First-principles data

* hexagonal AlBW2 (P63/mmc): r2SCAN meta-GGA bulk modulus K 218 GPa
* Zr2PdGa3 (Cm): r2SCAN meta-GGA bulk modulus K 132 GPa
* monoclinic PS (P21/c): r2SCAN+rVV10 bulk modulus K 14 GPa
* orthorhombic Ag3Sc2Sn3 (Pmmm): r2SCAN meta-GGA bulk modulus K 81 GPa
* BiIn2Se4 (Imma): r2SCAN+rVV10 bulk modulus K 53 GPa
* monoclinic Ba6O5Pt (C2/m): r2SCAN meta-GGA bulk modulus K 64 GPa
* orthorhombic Ga2SeTe2 (Imm2): r2SCAN+rVV10 bulk modulus K 31 GPa [measured: Ga2SeTe2 (defect zincblende, periodic 2D vacancy structures, F-43m): bulk modulus 45 GPa (powder, 300 K, high-pressure X-ray diffraction in diamond anvil cell)]
* hexagonal AgAs2AuSr2 (P-6m2): r2SCAN+rVV10 bulk modulus K 62 GPa
* tetragonal Ir4NbSi3Y2 (P-4m2): r2SCAN meta-GGA bulk modulus K 191 GPa
* monoclinic LaNi4Y2Zn2 (C2/m): r2SCAN meta-GGA bulk modulus K 94 GPa
* monoclinic C18H22N2O6 (C2): r2SCAN+rVV10 bulk modulus K 12 GPa
* monoclinic BaO8P2Ti (C2/m): r2SCAN meta-GGA bulk modulus K 70 GPa
* tetragonal CaMgSr (I4mm): r2SCAN meta-GGA bulk modulus K 19 GPa
* MoCl3 (P-31c): r2SCAN+U+rVV10 bulk modulus K 19 GPa
* BaSr2CaPt (P4/mmm): r2SCAN meta-GGA bulk modulus K 24 GPa
* CaIn2S4 (Imma): r2SCAN meta-GGA bulk modulus K 68 GPa
* La4Se3S (Pm-3m): r2SCAN+rVV10 bulk modulus K 78 GPa
* monoclinic Ag5Al6 (C2/m): r2SCAN meta-GGA bulk modulus K 102 GPa
* monoclinic Br2CCaEuN2 (Cm): r2SCAN meta-GGA bulk modulus K 44 GPa
* orthorhombic ErRhSi (Pnma): r2SCAN meta-GGA bulk modulus K 140 GPa
* orthorhombic CCr3 (Pnma): r2SCAN meta-GGA bulk modulus K 194 GPa
* monoclinic Ba4LaO12Pt3 (C2/m): r2SCAN meta-GGA bulk modulus K 104 GPa
* monoclinic GaSr2Zn2 (C2/m): r2SCAN meta-GGA bulk modulus K 33 GPa
* La6Bi2Te3Se (C2/m): r2SCAN+rVV10 bulk modulus K 59 GPa